Ba2Zn2OSe2F2 [I4/mmm] | DFT (r2SCAN) (remark: without LO-TO splitting) | top zone-centre optical mode 339 1/cm
indium gallium aluminum nitride (In3GaAlN5) [R3m, #160], ε_biax = +1.5% in the (10-10) plane | DFT (r2SCAN) (remark: without LO-TO splitting) | top zone-centre optical mode 759 1/cm
scandium aluminum nitride (Sc7AlN8) [I4/mmm, #139] | SevenNet-l3i5+D3(BJ) (machine-learned potential) (remark: without LO-TO splitting) | top zone-centre optical mode 684 1/cm
lutetium platinum silicide (LuPtSi) [Pnma, #62] | DFT (PBEsol) (remark: without LO-TO splitting) | top zone-centre optical mode 355 1/cm
intermetallic MgYAu2Hg2 [P-3m1, #164] | hybrid DFT (HSE06) (remark: without LO-TO splitting) | top zone-centre optical mode 227 1/cm
PbMgZn2Se2Te2 [Cm, #8], cell parameters taken from PbZn2CdSe2Te2 | hybrid DFT (HSE06) (remark: doubtful: this method may have relaxed the cell to another structure than the given one; without LO-TO splitting) | top zone-centre optical mode 309 1/cm
chalcopyrite copper gallium ditelluride [I-42d, #122], under uniaxial strain of +3% in the [110] direction, other dimensions fixed | DFT (r2SCAN) (remark: without LO-TO splitting) | top zone-centre optical mode 199 1/cm
copper(I) tetracyanoborate [P-43m, #215], ε_biax = +2.4% in the (111) plane | r2SCAN+D3(BJ) (remark: without LO-TO splitting) | top zone-centre optical mode 2312 1/cm
barium beryllium phosphide (BaBe2P2) [P-3m1, #164] | PET-OMat-S (machine-learned potential) (remark: without LO-TO splitting) | top zone-centre optical mode 500 1/cm
CoGaSn [F-43m] | DFT (PBEsol) (remark: without LO-TO splitting) | top zone-centre optical mode 210 1/cm
intermetallic Ag2LaZn3 [P6/mmm, #191] | PET-OMat-S (machine-learned potential) (remark: without LO-TO splitting) | top zone-centre optical mode 185 1/cm
caesium hexafluoroosmate(V) [R-3, #148], under uniaxial strain of +1.5% in the [1-100] direction | hybrid DFT (HSE06) (remark: without LO-TO splitting) | top zone-centre optical mode 691 1/cm
Y2BiSbS6 [Pm] | DFT (r2SCAN) (remark: without LO-TO splitting) | top zone-centre optical mode 331 1/cm
rock-salt aluminum monophosphide [Fm-3m, #225] | hybrid DFT (HSE06) (remark: without LO-TO splitting) | top zone-centre optical mode 225 1/cm; vs experiment: AlP (zincblende, F-43m): zone-centre TO phonon 54.5 meV
scandium indium aluminum nitride (ScInAl2N4) [P2/m, #10] | DFT (r2SCAN) (remark: without LO-TO splitting) | top zone-centre optical mode 680 1/cm
ScSbNi2O6 [R3] | hybrid DFT (HSE06) (remark: not the ground state; without LO-TO splitting) | top zone-centre optical mode 727 1/cm; vs experiment: highest zone-centre phonon 723 cm⁻¹ (polycrystal, unpolarised Raman)